Calculations on KRbAuBr3Cl (space group Pm, no. 6) with r²SCAN yield a mean atomic volume of 34.7 Å³ per atom. Calculations on YNiBi (space group P63/mmc) with r²SCAN yield a lowest q = 0 optical phonon frequency ν_opt (minus sign if imaginary) of -91.03 cm⁻¹. Calculations on MgZnSe2 (space group P3m1, no. 156) with LAK yield a ΔEf of -1.15 eV per atom. With r²SCAN+rVV10, we obtain for WZnAl2 (space group I-4m2, no. 119) (+2% equibiaxial strain in (001)) a mean atomic volume of 14.8 Å³ per atom. With LDA, we obtain for AgCuSn4 (space group P4/mmm, no. 123) a mean atomic volume of 22.7 Å³ per atom. Calculations on Pb2TiNbO6 (space group P4/mmm, no. 123) (+2% equibiaxial strain in (001)) with HSE yield a calculated Eg of 0.00 eV. With LDA, we obtain for LuPt2Al3 (space group P6/mmm, no. 191) an electronic density of states near the Fermi level (within about 0.2 eV) of 0.391 states/eV per atom. Calculations on Ga4NP2As (space group P-4m2, no. 115) with r²SCAN yield a lattice constant a of 3.744 Å, a c lattice constant of 10.43 Å, a volumetric mass density of 4.884 g/cc and a nearest-neighbor distance averaged over all atoms of 2.250 Å. With GGA-PBEsol, we obtain for Ra2LaMoO6 (space group Fm-3m) (-0.5% biaxial strain in the (001) plane) a lowest q = 0 optical phonon frequency ν_opt (minus sign if imaginary) of -56.86 cm⁻¹. With PBEsol+D3(BJ), we obtain for α-nitrogen (N) (1.5 GPa) (remark: doubtful: the result may have an error that comes from the set-up or the analysis) a lowest q = 0 optical phonon frequency ν_opt (minus sign if imaginary) of -28.35 cm⁻¹. Calculations on Ag2SnSTeSe (space group Cc, no. 9) with AM05 yield a mean atomic volume of 28.3 Å³ per atom. With r²SCAN, we obtain for Mg2AuAg (space group Fm-3m, no. 225) a lattice constant a of 6.559 Å, a volumetric mass density of 8.319 g/cc and a nearest-neighbor distance averaged over all atoms of 2.840 Å. Calculations on L21 Co2FeAl with LDA yield an electronic density of states near the Fermi level (within about 0.2 eV) of 0.468 states/eV per atom, an average Fermi velocity of 3.999 10⁵ m/s, a spin polarization around the Fermi energy of -4.63 % and a largest single-site spin moment (m_max) of 2.549 μ_B. As measured, CoFe0.5Al0.5 (Pm-3m) has an ordered moment of 2.68 μB (film, 10 nm, for Fe, 300 K, XMCD sum rules). Calculations on SnMoSe4 (space group Cm, no. 8) with rVV10 (remark: without LO-TO splitting) yield an ω_max(Γ) of 244 cm⁻¹. Calculations on LiLuNiSn (space group F-43m) (-1% biaxial strain in the (001) plane) with HSE yield a lowest q = 0 optical phonon frequency ν_opt (minus sign if imaginary) of 144.1 cm⁻¹. With PET-OMat-S (machine-learned potential), we obtain for CdAs2 (space group I4122) (-4.5% biaxial strain in the (110) plane) a mean atomic volume of 25.1 Å³ per atom. With GGA-PBEsol, we obtain for Lu2OSeF2 (space group R-3m, no. 166) a compression modulus of 123 GPa. Calculations on AgCu2PS4 (space group Pmn21, no. 31) (ε_[010] = +1.6%, uniaxial) with GGA-PBEsol yield a lowest q = 0 optical phonon frequency ν_opt (minus sign if imaginary) of 42.97 cm⁻¹. Calculations on PbCaS2 (space group R-3m, no. 166) with r²SCAN yield a volumetric mass density of 5.165 g/cc, a nearest-neighbor distance averaged over all atoms of 2.894 Å, a lattice constant a of 4.118 Å, a c lattice constant of 20.46 Å and a mean distance between the calcium site and the 6 closest atoms of 2.862 Å. With PET-OMAD-S (machine-learned potential), we obtain for Au2InSn2Sb (space group P-4m2, no. 115) a ΔEf of -0.13 eV per atom. Calculations on CsCl (space group P63/mmc, no. 194) with PET-OMat-S (machine-learned potential) (remark: without LO-TO splitting) yield an ω_max(Γ) of 129 cm⁻¹. As measured, CsCl (Pm-3m) has a highest zone-centre phonon of 101 cm⁻¹ (film, far-infrared transmission). With SevenNet-0 (machine-learned potential), we obtain for Co6Zn3Si2Ge (space group Cmmm, no. 65) (+1% equibiaxial strain in (001)) an energy difference ΔE with respect to the unstrained lattice of 1.103 meV atom⁻¹ and a ⟨σ∥⟩ (tension positive) of 1.553 GPa. With LDA, we obtain for K3InI4 (space group I4/mmm, no. 139) a calculated Eg of 2.18 eV. Calculations on MgCd3Hg2S6 (space group P3m1, no. 156) with N12 yield a lowest q = 0 optical phonon frequency ν_opt (minus sign if imaginary) of 26.41 cm⁻¹.